Computed values

With r2SCAN, we obtain for intermetallic LaTi2Ir2 [#139] a calculated band gap of 0.00 eV.
With HSE06, we obtain for La6Ir2Se3S [#12] a calculated band gap of 0.00 eV.
With r2SCAN, we obtain for intermetallic BaSr4Au [#15] a calculated band gap of 0.00 eV.
With HSE06, we obtain for the lithium yttrium plutonium sulfide Li2YPuS4 [#10] a calculated band gap of 1.80 eV.
With HSE06, we obtain for Cs2CaV2O7 [P21/c] a calculated band gap of 5.09 eV.
Calculations on Zr2CoIrBi2 [Pm] with HSE06 yield a calculated band gap of 1.19 eV.
With r2SCAN, we obtain for Pt5AgP [P4/mmm] a calculated band gap of 0.00 eV.
With r2SCAN, we obtain for Ni6AuZn5 [P2/m] a calculated band gap of 0.00 eV.
With HSE06, we obtain for the cesium potassium silver oxide CsK2AgO2 [#139] a calculated band gap of 2.78 eV.
Calculations on CaIn2O4 [Cmcm] with GW (G0W0@r2SCAN) yield a calculated band gap of 3.61 eV. As measured, CaIn2O4 (Pnma) has a band gap of 3.2 eV (powder, approximate, RuO2-loaded photocatalyst).
Calculations on Cu13MnGe3S16 [#218] with HSE06 yield a calculated band gap of 0.00 eV.
Calculations on the barium yttrium silver telluride BaYAgTe3 [#63] with HSE06 yield a calculated band gap of 1.36 eV.
With r2SCAN, we obtain for intermetallic NiIrCu2 [#99] a calculated band gap of 0.00 eV.
Calculations on CaLaAsTe [#160] with HSE06 yield a calculated band gap of 1.26 eV.
With HSE06, we obtain for the potassium chromium uranium selenide K2Cr2USe6 [#12] a calculated band gap of 1.56 eV.
With HSE06, we obtain for HfNiBi [Pmma] a calculated band gap of 0.00 eV.
Calculations on NaI2 [C2/c] with HSE06 yield a calculated band gap of 0.00 eV.
Calculations on the radium manganese fluoride RaMnF6 [#166] with HSE06 yield a calculated band gap of 5.36 eV.
Calculations on the rubidium promethium actinium selenide Rb3Pm2AcSe6 [#12] with HSE06 (remark: 4f levels left out) yield a calculated band gap of 2.88 eV.
With r2SCAN, we obtain for Cs2CrUO6(IO3)2 [P21/c] a calculated band gap of 2.25 eV.
With HSE06, we obtain for C21H25NO6 [#1] a calculated band gap of 4.35 eV.
Calculations on trirutile NiSb2O6 with GW (G0W0@r2SCAN) yield a calculated band gap of 2.23 eV. In experiments on NiSb2O6 (tetragonal trirutile, P42/mnm), the band gap is 3.2 eV (powder, nanostructure, UV-vis absorption).
With HSE06, we obtain for kieserite-type MgSeO4·H2O a calculated band gap of 5.88 eV.
Calculations on the cesium praseodymium samarium selenide Cs3PrSm2Se6 [#12] with HSE06 (remark: 4f levels left out) yield a calculated band gap of 2.56 eV.